Calculated properties

With SG4, we obtain for the (10-10) face of Hf3IrAu2Al3 (P-62m, #189) (film thickness 11.6 Å) a calculated band gap of 0.00 eV.

With optB86b-vdW, we obtain for a 2D sheet of SnB2O3F2 (P31m, #157) (N = 3 layers) a calculated band gap of 0.00 eV. Measurements on bulk SnB2O3F2 (P31m) find a band gap of 5.1 eV (powder, UV-vis reflectance).

With HSEsol, we obtain for a 2D sheet of matlockite-type PbFI (number of layers: 1) a calculated band gap of 3.09 eV.

Calculations on the (111) face of Pd2P (Fm-3m, #225) (film thickness 9.8 Å) with AM05 yield a calculated band gap of 0.00 eV.

Calculations on a 2D sheet of germanium telluride (P3m1, #156) (number of layers: 1) with vdW-DF-C09 yield a calculated band gap of 1.80 eV. In the lab, bulk GeTe (R3m) shows an optical gap of 0.8 eV (crystalline, approximate absorption edge, probably Burstein-shifted above the true gap).

With DFT-HSE06, we obtain for the (10-10) surface of NbMnAs (P-62m) (22.3 Å film) (remark: not the ground state) a calculated band gap of 0.00 eV.

Calculations on the (0001) face of trigonal Na3InCl6 (film thickness 18.5 Å) with mTASK yield a calculated band gap of 5.44 eV.

Calculations on the (100) face of Ba2Sr3Pd (Immm, #71) (film thickness 8.8 Å) with HSE12 yield a calculated band gap of 0.00 eV.

Calculations on Sr3PbO4 (Pm-3m) with SCAN yield a calculated band gap of 1.74 eV.

With DFT-r2SCAN, we obtain for the (10-11) surface of Sr4S3 (R-3m) (10.9 Å film) a calculated band gap of 0.00 eV.

With DFT-PBEsol, we obtain for the (311) surface of Pu3Ga (Pm-3m) (5.4 Å film) (remark: not the ground state) a calculated band gap of 0.00 eV.

With DFT-HSE06, we obtain for Nb4AlC2P (P-6m2, #187) a calculated band gap of 0.00 eV.

Calculations on the (10-10) face of HfNiGa (P-62m, #189) (film thickness 5.9 Å) with DFT-HSE06 yield a calculated band gap of 0.00 eV.

Calculations on La2SbO2 (I4/mmm, #139) with HSE12s+SOC yield a calculated band gap of 0.00 eV. In experiments on La2SbO2 (anti-ThCr2Si2 type tetragonal, I4/mmm), the band gap is 0.17 eV (film, optical absorption).

Calculations on the (10-11) surface of Ti2Au2C (R-3m) (7.9 Å film) with DFT-r2SCAN yield a calculated band gap of 0.00 eV.

With DFT-HSE06, we obtain for GaSi3C3N (Pm) a calculated band gap of 3.62 eV.

With DFT-HSE06, we obtain for SrAg2Te2 (I4/mmm, #139) a calculated band gap of 1.31 eV.

With DFT-HSE06, we obtain for a slab model of the (10-10) surface of Pd6InBi2 (≈13-Å-thick layer with the outermost Pd substituted by Ni, indices in the ordered crystal's lattice basis) a calculated band gap of 0.00 eV.

Calculations on TaRu2 (Fd-3m, #227) with OFR2 yield a calculated band gap of 0.00 eV.

Calculations on a (010) film of Ge3O4 (about 12 Å thick) with HISS yield a calculated band gap of 2.89 eV.

With DFT-HSE06, we obtain for a 2D sheet of TlGeF2Br (P21/m, #11) (N = 2 layers) (remark: doubtful: the cell may not be fully relaxed) a calculated band gap of 3.33 eV.

With DFT-PBEsol, we obtain for the (001) face of lanthanum titanium trioxide (C2/m, #12) (film thickness 11.7 Å) (remark: doubtful: the gap is so narrow that the bands may be crossed or inverted) a calculated band gap of 0.10 eV. In the lab, bulk LaTiO3 (phase not stated) shows a band gap of 0.2 eV (Mott insulating phase, approximate).

With DFT-PBEsol, we obtain for the (11-20) face of Nd2CN2O2 (P-3m1, #164) (film thickness 3.8 Å) a calculated band gap of 0.19 eV.

With HISS+SOC, we obtain for ZrNbSe4 (P2/m, #10) a calculated band gap of 0.00 eV.

With DFT-HSE06, we obtain for the (11-20) face of ordered LaTe0.75S0.25 (R-3m, #166) (film thickness 8.7 Å) a calculated band gap of 0.00 eV.

With DFT-HSE06, we obtain for ordered BeSiSb0.5As1.5 (C2, #5) a calculated band gap of 1.42 eV.

With DFT-HSE06, we obtain for GdSi (Pnma) a calculated band gap of 0.00 eV.

Calculations on ordered HfTe0.75Se0.25 (C2, #5) with optB88-vdW yield a calculated band gap of 0.00 eV.

Calculations on the (010) face of ordered Bi2Se0.5Te2.5 (C2/m, #12) (film thickness 6.5 Å) with DFT-HSE06 yield a calculated band gap of 0.00 eV.

Calculations on Cu4Mg2SiGeSe3S5 (Cm) with MN12-SX yield a calculated band gap of 1.79 eV.

With HSE06+D3, we obtain for a 2D sheet of aluminum chloride (R-3, #148) (N = 3 layers) a calculated band gap of 7.02 eV.

Calculations on the (100) face of Pb4SnSSe4 (I4/m, #87) (film thickness 4.8 Å) with N12-SX yield a calculated band gap of 0.83 eV.